r²SCAN+rVV10 predicts that ordered inverse spinel Zn<sub>2</sub>SnO<sub>4</sub> (P4<sub>1</sub>22) has a density ρ of 6.48 g cm⁻³, a formation energy ΔE<sub>cp</sub> relative to the most competing phases of 3 meV atom⁻¹ and a cohesive energy (E<sub>coh</sub>) of 4.39 eV atom⁻¹. As measured, Zn2SnO4 (spinel, Fd-3m) has a density of 6.393 g/cm³ (X-ray density). r2SCAN predicts that MgF<sub>2</sub> (Pa-3) has a density ρ of 3.44 g cm⁻³, a formation energy ΔE<sub>cp</sub> relative to the most competing phases of 57 meV atom⁻¹ and a cohesive energy (E<sub>coh</sub>) of 4.93 eV atom⁻¹. Experiment gives MgF2 (P42/mnm) a density of 3.18 g/cm³ (Irtran 1) and a cohesive energy of 4.91 eV per atom (heats of formation). r2SCAN gives interstitial Be in Nb8Ni2PdSb4 (I-42m) a single-atom beryllium binding energy in the host of -0.54 eV, a ΔV<sub>rel</sub>(Be_i) of 3.6 Å³ and a change in total cell magnetisation on addition of one beryllium atom of 0.00 Bohr magnetons. r²SCAN+rVV10 predicts that Cs<sub>3</sub>As<sub>2</sub>Br<sub>9</sub> (P-3m1) has a magnetization M of 0.00 μB/atom. r2SCAN gives Ba<sub>3</sub>Fe<sub>2</sub>O<sub>6</sub> (P2<sub>1</sub>/c) a largest local moment of 3.51 Bohr magnetons, a magnetisation μ<sub>0M</sub> of 0.00 T and an energetic preference for ferromagnetism over the lowest-lying alternative ordering of -162 meV per magnetic atom. r2SCAN predicts that MoCrB<sub>2</sub> (I4<sub>1</sub>md) has a calculated energy gap of 0.00 eV. the study of a defect (r²SCAN, against HSE06's band edges) gives interstitial H in Sr12Al14O33 (I-4) an E<sub>f</sub>(defect) at E<sub>F</sub> = (E<sub>V</sub> + E<sub>C</sub>)/2 for the most favorable chemical potentials of -1.11 eV. r²SCANh predicts that Ag<sub>8</sub>BiCd<sub>16</sub>Al<sub>7</sub>S<sub>32</sub> (I-42m) has a calculated E<sub>g</sub> (with SOC) of 1.97 eV, a density ρ of 4.49 g cm⁻³ and a formation energy ΔE<sub>cp</sub> relative to the most competing phases of 16 meV atom⁻¹. r2SCAN predicts that the (111) surface of Co3GaN (Pm-3m) has a surface energy σ of 1.63 J m-2. r2SCAN predicts that Sc15MnC8 (P3m1, no. 156) has a volume of 17.6 Å³/atom. derived from a search for surface states (r²SCAN) gives kesterite Ag2ZnGeS4 (remark: may differ on a face or cut of like energy; a learned potential puts a cut that couldn't be used 0.11 J/m² lower) a fraction of the bulk semilocal band gap retained at the surface of 75 %. RPBE predicts that the (201) surface of ScTi3N4 (Cmmm) (remark: on (201), O next to Sc, H to N and Sc) has a ΔE‡(H<sub>2</sub>O* dissociation, RPBE) of 0.26 eV and a H<sub>2</sub>O dissociation TS energy (RPBE) of -0.12 eV. r2SCAN gives Sr<sub>7</sub>In<sub>3</sub>O<sub>2</sub> (I4/mmm) an incompressibility of 32 GPa. r²SCAN+rVV10 predicts that CrVO4-type InPO<sub>4</sub> (Cmcm) has a volume of 12.0 Å³/atom. Experimentally, it has a volume of 11.75 Å³/atom (diffraction). r²SCAN+U gives ZnNi<sub>7</sub>Al<sub>16</sub>O<sub>32</sub> (Cm) an elastic shear modulus of 60 GPa and an elastic modulus (E) of 163 GPa. HSEsol predicts that Bi11In20SbSe48 (F222) (no spin) has a calculated minimum direct band gap of 1.71 eV and a density ρ of 6.38 g cm⁻³.